## W₃V in Cmmm, (010) biaxial strain, ε = +0.8%
AM05 results
D(E) averaged from about 0.2 eV below to about 0.2 eV above E_F: 0.486 states/eV per atom
⟨v_F⟩: 5.977 10⁵ m/s
strain energy: 2.723 meV per atom
average in-plane stress (tensile positive): 3.561 GPa

## AlIn₂As₃ in I-4m2, (110) biaxial strain, ε = -1.2%
GGA-PBE results
mean atomic volume: 27 Å³ per atom

## NiCoRuSi₆ in P3m1, -0.75% [0001] uniaxial strain
GGA-PBE results
mean transverse strain ε_trans: 0.260 %

## GeSb₂SeTe₃, two-dimensional crystal
HSE results
remark: doubtful: the k-points may have missed a band edge, or a crossing of bands
calculated energy band gap: 0.5 eV

## InB₃N₄ in P3m1
revPBE+D3(BJ) results
formation energy from the elements: -0.3 eV/atom

## PtZrS₄ in P2/c
PBE+D3(BJ) results
polycrystalline shear modulus in the Voigt-Reuss-Hill approximation: 19.07 GPa
polycrystalline Young's modulus (Hill): 49.02 GPa
Voigt-Reuss-Hill Poisson ratio ν_VRH: 0.285

## Sn₂AsI in Pmc2₁, -0.8% [001] uniaxial strain
LDA results
calculated energy band gap: 0.0 eV

## ordered Hg₀.₅Zn₀.₅Se in R3m
GGA-PBE results
formation energy from the elements: -0.4 eV/atom

## Co₄WTi in F-43m
GGA-PBE results
total magnetic moment per atom: 0.3 μB per atom

## CrTi4NbN6 in P-3m1, -0.5% uniaxial strain along [0001]
GGA-PBEsol results
mean atomic volume: 9 Å³ per atom

## KScO2 in R-3m, +1.6% biaxial strain in the (0001) plane
LDA results
mean atomic volume: 13 Å³ per atom

## TiMnPSb in P3m1, under 2 GPa
GGA-PBEsol results
mean atomic volume: 16 Å³ per atom

## ordered Sn₀.₂Si₀.₃Ge₀.₅ in I-4m2, -0.8% [110] uniaxial strain
GGA-PBEsol results
mean atomic volume: 24 Å³ per atom

## ordered Sn₀.₁₂₅Si₀.₈₇₅C in Cm, -1.5% [001] uniaxial strain
PET-OMat-S (machine-learned potential) results
strain energy: 3.001 meV per atom
uniaxial stress (tension positive): -5.860 GPa

## wurtzite GaN
LDA results
formation energy from the elements: -0.8 eV/atom
measured: formation enthalpy -160 kJ/mol, or -0.81 eV/atom (298 K, thermochemical tables)

## CuPt-ordered InGaP2 in R3m, +1.5% uniaxial strain along [0001], other dimensions held
GGA-PBEsol results
remark: without LO-TO splitting
highest phonon wavenumber at q = 0 (without LO–TO splitting): 341 cm^-1
measured: unstrained InGaP2 (alloy, F-43m): highest zone-centre phonon 372 cm⁻¹ (infrared transmission)

## Fe in Fm-3m
GGA-PBEsol results
incompressibility: 278 GPa
measured: Fe (bcc, Im-3m): bulk modulus 160 GPa

## Zr₂PbBaO₆ in Cm
MACE-MPA-0 (machine-learned potential) results
mean atomic volume: 15 Å³ per atom

## TiTaN₂ in P4/mmm
LDA results
formation energy from the elements: -1.8 eV/atom

## SnMgAs₂ in R3m, +1.5% [0001] uniaxial strain
MACE-MPA-0 (machine-learned potential) results
strain energy: 0.893 meV per atom
uniaxial stress (tension positive): 0.673 GPa

## SnAuNi₂ in Fm-3m
LDA results
formation energy from the elements: -0.2 eV/atom

## NbAlO₄ in P-4m2
r²SCAN results
remark: doubtful
m_e*: 0.75 m0

## ordered In₀.₅Ga₀.₅N in P3m1
GGA-PBEsol results
remark: without LO-TO splitting
highest phonon wavenumber at q = 0 (without LO–TO splitting): 680 cm^-1

## Nb₂TaC₃ in P-6m2, (0001) biaxial strain, ε = +1.2%
GGA-PBEsol results
mean atomic volume: 13 Å³ per atom